First-principles data

C2H6N10O2 in P-1 by HSE06+BSE => binding energy E_bind of the lowest momentum-direct exciton 1.718 eV, first bright exciton energy EX 3.389 eV, 589 nm refractive index with excitonic contributions included 1.883
Mo4V in I4/m by PET-OMat-S (machine-learned potential) => K0 239 GPa
C16H8Br2N2O2 in P2_1/c by r²SCAN+D3(BJ) => volume 11.1 Å³ per atom; vs observed: volume = 11.51 Å³/atom (298 K, diffraction)
Ga3AlSe2S2 in P3m1 by SevenNet-l3i5+D3(BJ) (machine-learned potential) => wavenumber of the lowest-lying optical phonon at the Brillouin zone centre (negative if imaginary) 18.59 cm-1
ZrCdAl2 in P4/mmm by DFT (PBEsol) => Debye temperature ΘD from the average sound velocity 429.9 K
C14H10Cl4FeO2S7 in P-1, P = 4 GPa by rev-vdW-DF2+U => total magnetic moment per atom 0.13 μ_B/atom
Fe2Si in P-3m1, +0.5% biaxial strain parallel to (0001) by DFT (r2SCAN) (remark: doubtful) => near-Fermi-level density of states (DOS, window half-width ≈ 0.2 eV) 0.360 states/eV per atom, spin polarisation near the Fermi level 66.32 %, largest local magnetic moment (spin contribution) 2.756 Bohr magnetons
Zr6CSb in R-3 by r²SCAN+SOC => near-Fermi-level density of states (DOS, window half-width ≈ 0.2 eV) 0.512 states/eV per atom